Calculated properties

r2SCAN meta-GGA predicts that Sc8Ti10N21 (Cm) has a shear modulus μ of 145 GPa and a Young's modulus of 347 GPa.
In the lab, B2O3 (amorphous) shows a shear modulus of 6.8 GPa (glass, listed for glass transition range) and a Young's modulus of 17 GPa. r2SCAN meta-GGA predicts that B2O3 (Cc) has a shear modulus μ of 169 GPa and a Young's modulus of 394 GPa.
r²SCAN+U predicts that F2 Li5 O6 V3 (Pmma) has an E_form of -2.61 eV atom⁻¹.
r²SCAN+rVV10 predicts that Ag1 Ga1 S1 Te1 (Cc) has a net magnetization of 0.00 μ_B/atom.
r2SCAN meta-GGA predicts that CaBiFeB2O7 (Cmm2) has a maximum local magnetic moment of 3.70 μ_B, a magnetization of 0.00 T and an energy advantage of parallel spin alignment over the best alternative arrangement of -21 meV per magnetic atom.
r2SCAN meta-GGA gives Ca2CuSnGeAs (P63mc) an E_form of -0.73 eV atom⁻¹.
r2SCAN meta-GGA gives Mn4AlSnGe (P4mm) a ρ_calc of 6.37 g cm⁻³, an energy relative to competing phases of 96 meV/atom, a cohesive energy of the solid of 3.47 eV atom⁻¹ and a density of states at the Fermi energy of 0.55 per eV per atom.
Experimentally, KClO3 (P21/m) has a band gap of 8.0 eV (reflection and photoemission yield spectra). DD-RSH-CAM predicts that KClO3 (P-43m) has a calculated VBM–CBM gap of 9.77 eV.
r²SCAN+rVV10 predicts that CrPoI (P21/m) has a net magnetization of 0.00 μ_B/atom.
r2SCAN meta-GGA predicts that Na1 P1 Ra1(102) (Pnma) has a γ_surf of 0.54 J m⁻².
PBEsol+DMFT at 600 K gives Hf1 O6 V4 (Pnma) (double counting: following, bands: pbesol, kelvin: 600) a magnetic-ion share of the DMFT DOS at the gap edge where that share is smaller (0 if gapless or if a wide band sets the gap) of 62 %.
r2SCAN meta-GGA predicts that B1 Cr3 Fe3 Ga2 (P-62m) has an E_form of 0.03 eV atom⁻¹.